Calculated properties

Compound, Space group, Case, observed, Theory, Remark, Result
RbCl3, R-3m, "F substituting for Cl (2-fold site), 4.17% F", -, PBE0, -, theoretical widest gap near the Fermi level 3.852 eV; theoretical gap between filled and empty levels 3.852 eV
scandium(III) telluride (Sc2Te3), "P-1, No. 2", "Sb-on-Te substitution (Sb_Te) (4-fold site), sublattice concentration 1/18", -, r2SCAN, -, theoretical widest gap near the Fermi level 0.407 eV; theoretical gap between filled and empty levels 0.000 eV
WMo4S8Se2, "Cm, No. 8", -, -, HSE06, -, theoretical widest gap near the Fermi level 0.919 eV; theoretical gap between filled and empty levels 0.919 eV
α-quartz GeO2, P3121, "Ni substituting for Ge, 16.7% Ni", "undoped GeO2 (hexagonal, quartz type, P3121): band gap = 6.6 eV", GW (G₀W₀@r2SCAN), -, theoretical widest gap near the Fermi level 1.525 eV; theoretical gap between filled and empty levels 1.525 eV
M-YTaO4, C2/c, "Fe substituting for Ta, 1 in 4", "undoped YTaO4 (C2/c): optical gap = 5.0 eV (single crystal, absorption edge from Tauc plots of polarized transmittance)", HSE06, -, theoretical widest gap near the Fermi level 2.465 eV; theoretical gap between filled and empty levels 2.465 eV; net spin moment of the cell 3 μB; largest spin moment on one atom 2.536 μB
Y2ScGaN4, "C2/m, No. 12", "neutral Y monovacancy (V_Y), supercell of 32 atoms", -, DD-r2SCANH, "doubtful: the moment doesn't fit the electron count, so bands are partly filled on this k-mesh", theoretical widest gap near the Fermi level 0.790 eV; theoretical gap between filled and empty levels 0.000 eV; net spin moment of the cell 2.75 μB; largest spin moment on one atom 0.696 μB
Pb3Hf2TiO9, "P3m1, No. 156", "neutral Ti on the Pb site (Ti_Pb) (site 1 of 3), supercell of 30 atoms", -, rSCAN, -, theoretical widest gap near the Fermi level 2.431 eV; theoretical gap between filled and empty levels 0.000 eV
Sr2HgO2Br2, "C2/m, No. 12", "neutral Sr monovacancy (V_Sr), supercell of 28 atoms", -, HSE06, -, theoretical widest gap near the Fermi level 2.587 eV; theoretical gap between filled and empty levels 1.466 eV; net spin moment of the cell 2 μB; largest spin moment on one atom 0.818 μB
Mg2CdZnS4, "I-42m, No. 121", -, -, Hartree-Fock, -, theoretical widest gap near the Fermi level 9.982 eV; theoretical gap between filled and empty levels 9.982 eV
Ca7Mg2SN5, "P1, No. 1", dopants far apart, -, HSE06, -, theoretical widest gap near the Fermi level 1.307 eV; theoretical gap between filled and empty levels 0.879 eV
CdHg2Zn3Te6, Cm, -, -, r2SCANh, -, theoretical widest gap near the Fermi level 1.233 eV; theoretical gap between filled and empty levels 1.233 eV
Cu2GaAlO4, "Pmma, No. 51", "neutral O monovacancy (V_O) (next to 1 Al, 1 Cu and 2 Ga), supercell of 32 atoms", "undoped CuAl0.5Ga0.5O2 (alloy, R-3m): band gap = 2.84 eV (optical absorption)", r2SCAN, -, theoretical widest gap near the Fermi level 2.006 eV; theoretical gap between filled and empty levels 2.006 eV
Cd3HgS3Se, Amm2, -, -, MS0, -, theoretical widest gap near the Fermi level 0.803 eV; theoretical gap between filled and empty levels 0.803 eV
MnAt2, C2/m, -, -, r2SCAN, -, theoretical widest gap near the Fermi level 2.006 eV; theoretical gap between filled and empty levels 2.006 eV
KNaCuAs, P21/m, "Ag substituting for Cu, 1 in 8", -, AM05, -, theoretical widest gap near the Fermi level 0.816 eV; theoretical gap between filled and empty levels 0.816 eV
molybdenum ditelluride (MoTe2), "P-6m2, No. 187", "As-on-Te substitution (As_Te) (site 2 of 3), 4.17% As doping", undoped MoTe2 (P63/mmc): band gap = 0.94 eV (room-temperature photoluminescence), HSE12s, "doubtful: the moment doesn't fit the electron count, so bands are partly filled on this k-mesh", theoretical widest gap near the Fermi level 0.821 eV; theoretical gap between filled and empty levels 0.000 eV; net spin moment of the cell 0.500 μB; largest spin moment on one atom 0.214 μB
cobalt orthotitanate (Co2TiO4), "Imma, No. 74", "neutral O monovacancy (V_O) (next to 3 Co and 1 Ti), supercell of 28 atoms", -, r2SCAN, not the ground state, theoretical widest gap near the Fermi level 0.307 eV; theoretical gap between filled and empty levels 0.307 eV
TiVO4, "Pca21, No. 29", -, -, HSE06, "doubtful: the cells may differ in a second way, such as a distortion that only some of them made, so their differences needn't come from the stated change", theoretical widest gap near the Fermi level 2.442 eV; theoretical gap between filled and empty levels 2.442 eV
MgZn3S2Te2, "Pm, No. 6", "Se-on-S substitution (Se_S) (next to 1 Mg and 3 Zn), sublattice concentration 1/8", -, SCAN0, -, theoretical widest gap near the Fermi level 2.499 eV; theoretical gap between filled and empty levels 2.499 eV
cotunnite-type tin(II) chloride, "Pnma, No. 62", "Al-on-Sn substitution (Al_Sn), sublattice concentration 1/8", undoped SnCl2 (Pnma): band gap = 3.9 eV, HSE06@PBE, -, theoretical widest gap near the Fermi level 1.895 eV; theoretical gap between filled and empty levels 0.962 eV; net spin moment of the cell 1 μB; largest spin moment on one atom 0.135 μB
YNbNi2Sn2, R3m, -, -, r2SCAN, -, theoretical widest gap near the Fermi level 0.480 eV; theoretical gap between filled and empty levels 0.480 eV
β-barium orthotitanate, -, "Ga-on-Ti substitution (Ga_Ti), sublattice concentration 1/4", -, DD-PBE0, doubtful, theoretical widest gap near the Fermi level 3.271 eV
barium metatantalate (BaTa2O6), "P4/mmm, No. 123", "neutral O monovacancy (V_O) (2-fold site), supercell of 36 atoms", undoped BaTa2O6 (orthorhombic): band gap = 4.1 eV, B3PW91, "doubtful: the moment doesn't fit the electron count, so bands are partly filled on this k-mesh", theoretical widest gap near the Fermi level 2.718 eV; theoretical gap between filled and empty levels 0.000 eV; net spin moment of the cell 1 μB; largest spin moment on one atom 0.150 μB
Sr2AlO3H, "I4mm, No. 107", "Ga-on-Al substitution (Ga_Al), sublattice concentration 1/9", -, HSE06, -, theoretical widest gap near the Fermi level 5.276 eV; theoretical gap between filled and empty levels 5.276 eV
TeAsCl, -, "O-on-Cl substitution (O_Cl) in a sheet, sublattice concentration 1/12", -, HSE12s, -, theoretical widest gap near the Fermi level 2.040 eV; largest spin moment on one atom 0.227 μB
magnesium ferrite (MgFe2O4), "P2/m, No. 10", "Cd-on-Fe substitution (Cd_Fe), sublattice concentration 1/8", -, revPBE0, -, theoretical widest gap near the Fermi level 2.105 eV; theoretical gap between filled and empty levels 2.105 eV; net spin moment of the cell 4 μB; largest spin moment on one atom 4.034 μB
Cu2ZnGeS3Te, "Cm, No. 8", "Mn-on-Cu substitution (Mn_Cu), sublattice concentration 1/8", -, HSE06, doubtful: the cell isn't fully relaxed, theoretical widest gap near the Fermi level 0.897 eV; theoretical gap between filled and empty levels 0.000 eV; net spin moment of the cell 4.75 μB; largest spin moment on one atom 4.413 μB
RbHgGaF6, P312, "neutral F interstitial, 27-atom cell", -, HSE06, -, theoretical widest gap near the Fermi level 4.463 eV; theoretical gap between filled and empty levels 0.273 eV; net spin moment of the cell 1 μB; largest spin moment on one atom 0.507 μB
Cd4SSeTe2, I-42m, "Po substituting for S, 1 in 4", -, DD-PBE0, -, theoretical widest gap near the Fermi level 0.953 eV; theoretical gap between filled and empty levels 0.953 eV
Ga4Al2P3As3, Pm, "neutral Al-on-Ga antisite (next to 2 As and 2 P), 24-atom cell", -, PBE0@PBE, -, theoretical widest gap near the Fermi level 2.560 eV; theoretical gap between filled and empty levels 2.560 eV
BaB2SiSe6, "P1, No. 1", "neutral Se monovacancy (V_Se) (site 4 of 6), supercell of 30 atoms", -, HSE06, -, theoretical widest gap near the Fermi level 2.865 eV; theoretical gap between filled and empty levels 2.865 eV
ScAu3O6, P-1, "Pb substituting for Au (site 2 of 3), 4.76% Pb", -, r2SCAN, -, theoretical widest gap near the Fermi level 0.560 eV; theoretical gap between filled and empty levels 0.475 eV